DFT results

Task: estimate the PBE result for Ta2HfO7 (Aem2, #39).
Answer: computed minimum direct band gap 2.54 eV

Task: estimate the r2SCAN result for NiCo9 (R-3m, #166).
Answer: net magnetic moment μ 1.70 Bohr magnetons per atom

Task: estimate the HSE06 result for SrGe4O9 (P321, #150).
Answer: mean atomic volume 12.8 A^3/atom
Measurements on SrGe4O9 (P321) find a volume of 12.60 Å³/atom (293 K, diffraction).

Q: What does r2SCAN give for Tl2Te (thallium(I) telluride) (Immm, #71)?
A: The mean atomic volume is 40.3 A^3/atom.
As measured, Tl2Te (C2/c) has a volume of 32.68 Å³/atom (293 K, diffraction).

Task: estimate the r2SCAN result for Sn3CaBa4 (I4/mcm, #140).
Answer: enthalpy of formation -0.77 eV/atom

Q: What does r2SCAN give for AlTiZr (P63/mmc, #194)?
A: The mean atomic volume is 18.5 A^3/atom.

Task: estimate the r2SCAN result for ReTaY2N6 (Pc, #7).
Answer: mean atomic volume 12.1 A^3/atom

Task: estimate the HSE06 result for tetragonal indium monotelluride.
Answer: computed band gap Eg 0.36 eV
When InTe (I4/mcm) is measured, the band gap is 0.22 eV (polycrystal, optical absorption).